Calculated properties

[r²SCAN] Ta₂WSi₆ (space group C222), (001) face, film thickness 6.5 Å (remark: doubtful: it includes the strain energy of another functional's geometry): surface energy γ = 2.4 J/m²
[LDA] InTe (space group I4/mcm) (remark: doubtful: it includes the strain energy of another functional's geometry): heat of formation = -0.3 eV atom⁻¹; vs measured: formation enthalpy -71.2 kJ/mol (298.15 K, direct synthesis in a calorimetric bomb)
[optB88-vdW] Ti₃CrN₄ (space group C2/m), (010) face, film thickness 4.4 Å (remark: doubtful: it includes the strain energy of another functional's geometry): surface energy γ = 3.0 J/m²
[PBEsol] ordered TiSi₀.₅Ge₀.₅ (space group Pmmm), Si-site Zn, 1 in every 8 substituted: unit-cell edge length a = 3.662 angstrom, b-axis length = 3.786 angstrom, unit cell dimension c = 4.274 angstrom, average bond length at the dopant site (12 nearest neighbors) = 2.762 angstrom, relative change in mean atomic volume = -0.235 %
[PBEsol] Si (space group Ia-3), (110) surface, 4.7 Å film, hydrogen-capped: IP = 5.0 eV
[PBE+D3(BJ)] NbWS₃Se (space group P3m1), Nb-site Mo, 1 in every 4 substituted (remark: doubtful): mean density of states in a window of roughly ±0.4 eV centred on EF = 0.325 states/eV per atom
[PBE+D3] Ag (space group R3̄m), (0001) face, film thickness 4.7 Å: vacuum work function = 4.4 eV; vs measured: Ag (phase not stated): work function 4.3 eV (average of many determinations)
[PBEsol] beta-Sn (space group I41/amd), (100) surface, 14.8 Å film: mean density of states in a window of roughly ±0.4 eV centred on EF = 0.608 states/eV per atom
[HSEsol] Sn2PtS3Se3 (space group Cm), sheet, 2 layers (remark: doubtful): IP = 6.3 eV
[LDA] rock-salt InN (space group Fm3̄m), neutral vacancy on the In sublattice, In-rich limit, 32-atom supercell: ΔEf = 4.2 eV
[MACE-MPA-0+D3(BJ) (machine-learned potential)] GaAl₂N₃ (space group Imm2): volume per atom = 11 Å3/atom
[PBEsol] LaYV₂O₈ (space group I4̄m2): unit-cell edge length a = 7.267 angstrom, unit cell dimension c = 6.362 angstrom, calculated density = 4.524 g/cm3, avg. NN distance rNN = 1.819 angstrom, shortest interatomic distance = 1.706 angstrom